Computed values

Calculations on Sc5AlN6 (C2/m) with r2SCAN yield a volume per atom of 10.9 A^3/atom.
Calculations on V<sub>2</sub>O<sub>5</sub> (P4, tetragonal) with r2SCAN yield a volume per atom of 12.8 A^3/atom. As measured, V2O5 (Pmmn) has a volume of 12.80 Å³/atom (292 K, diffraction).
With r2SCAN, we obtain for Ba<sub>2</sub>V<sub>2</sub>O<sub>5</sub> (P4/mmm, tetragonal) a volume per atom of 13.9 A^3/atom.
With r2SCAN+rVV10, we obtain for BaY2SnOS (P4/nmm) a volume per atom of 25.3 A^3/atom.
With r2SCAN+U, we obtain for KNaBaCu<sub>4</sub>O<sub>8</sub> (Amm2, orthorhombic) a volume per atom of 14.6 A^3/atom.
With r2SCAN, we obtain for Ba2CaH6 (Fm-3m) a volume per atom of 17.1 A^3/atom.
With r2SCAN, we obtain for DyMgNi<sub>4</sub> (F-43m, cubic) a volume per atom of 13.8 A^3/atom.
Calculations on SrRu<sub>3</sub>O<sub>6</sub> (C2/m, monoclinic) with r2SCAN yield a volume per atom of 13.5 A^3/atom.